Computed values

[SevenNet-0 (machine-learned potential)] tungsten vanadium carbide (WVC2) in P-6m2: formation energy = -0.27 eV atom⁻¹
[r2SCAN meta-GGA] cubic Ti3Sb (remark: doubtful: it includes the strain energy of another functional's geometry): formation energy = -0.42 eV atom⁻¹
[MACE-MPA-0 (machine-learned potential)] hafnium zirconium vanadium nitride (HfZrV2N4) in P4/mmm: formation energy = -1.35 eV atom⁻¹
[DFT (PBE)] LuNi2B2C in I4/mmm: formation energy = -0.51 eV atom⁻¹
[BLYP+SOC] tantalum tungsten carbide (TaWC) in P3m1: formation energy = -0.33 eV atom⁻¹
[DFT-LDA] α-BeO: formation energy = -3.05 eV atom⁻¹ [measured: formation enthalpy -145.7 kcal/mol, or -3.159 eV/atom (bromellite)]
[DFT-LDA] L12 ScIn3: formation energy = -0.42 eV atom⁻¹
[DFT (PBE)] scandium aluminum nitride (ScAlN2) in P-4m2: formation energy = -1.40 eV atom⁻¹
[DFT-LDA] AlB2P2As in I-4m2: formation energy = -0.19 eV atom⁻¹
[PET-OMAD-S (machine-learned potential)] NaAu2 in Fd-3m: formation energy = -0.31 eV atom⁻¹
[DFT-LDA] Hf2TiN3 in P-3m1: formation energy = -2.23 eV atom⁻¹
[DFT (PBEsol)] rock-salt CdS in Fm-3m: formation energy = -0.54 eV atom⁻¹ [measured: CdS (P63mc): formation enthalpy -34.6 kcal/mol, or -0.75 eV/atom (291 K)]
[PET-OMAD-S (machine-learned potential)] indium aluminum antimonide (InAlSb2) in P-4m2: formation energy = -0.09 eV atom⁻¹
[DFT (PBEsol)] L12 Ni3Si: formation energy = -0.53 eV atom⁻¹ [measured: formation enthalpy -148.5 kJ/mol (L12)]
[DFT (PBE)] hafnium zirconium nitride (Hf3ZrN4) in Pm-3m (remark: doubtful: it includes the strain energy of another functional's geometry): formation energy = -1.93 eV atom⁻¹
[MACE-MPA-0 (machine-learned potential)] AgAl3 in I4/mmm: formation energy = 0.04 eV atom⁻¹
[MACE-MPA-0 (machine-learned potential)] β1-Cu3Al: formation energy = -0.18 eV atom⁻¹ [measured: Cu3Al (phase not stated): formation enthalpy -16.8 kcal/mol (298 K)]
[DFT (PBEsol)] La4As3P in Pm-3m: formation energy = -1.54 eV atom⁻¹
[DFT (PBEsol)] Cs3BrCl2 in P-3m1: formation energy = -1.96 eV atom⁻¹
[DFT (PBE)] tantalum aluminum boride (TaAl2B6) in R-3m: formation energy = -0.22 eV atom⁻¹
[DFT (PBEsol)] Nb2Si2CN in P4mm: formation energy = -0.36 eV atom⁻¹
[DFT (PBEsol)] Sc-Au compound ScAu2 in I4/mmm: formation energy = -0.85 eV atom⁻¹ [measured: formation enthalpy -250.2 kJ/mol (high-temperature direct synthesis calorimetry)]
[DFT (PBEsol)] Ta-Ti-Al compound TaTiAl2 in P4/mmm, 2 + 2 superlattice: formation energy = -0.32 eV atom⁻¹
[PET-OMat-S (machine-learned potential)] Ni-Ag-Al compound NiAg2Al in F-43m: formation energy = -0.05 eV atom⁻¹
[DFT-LDA] barium silver sulfide (BaAg2S2) in P-3m1 (remark: doubtful: it includes the strain energy of another functional's geometry): formation energy = -0.96 eV atom⁻¹
[r2SCAN meta-GGA] WSiC2 in R3m: formation energy = 0.24 eV atom⁻¹
[DFT (PBEsol)] indium aluminum phosphide (In2AlP3) in I-4m2: formation energy = -0.32 eV atom⁻¹
[LAK] antiperovskite Sr3PbO in Pm-3m: formation energy = -1.61 eV atom⁻¹
[r2SCAN meta-GGA] Rh-Cu-Al compound RhCuAl in F-43m: formation energy = -0.12 eV atom⁻¹
[SevenNet-0 (machine-learned potential)] Zr2HfCN2 in P-3m1: formation energy = -1.51 eV atom⁻¹
[WC] copper zinc nitride (CuZnN) in F-43m: formation energy = 0.48 eV atom⁻¹
[DFT (PBEsol)] tantalum titanium carbide (TaTi3C4) in Pm-3m: formation energy = -0.91 eV atom⁻¹